DFT results

Within DFT-LDA, InSiTe3 in R-3 is found to have an average volume per atom of 30 Å³/atom.

orthorhombic tantalum boride (TaB2) in No. 59 was studied in r2SCAN+SOC, where its average volume per atom equals 10 Å³/atom. Experiment gives TaB2 (P6/mmm) a volume of 8.90 Å³/atom (diffraction).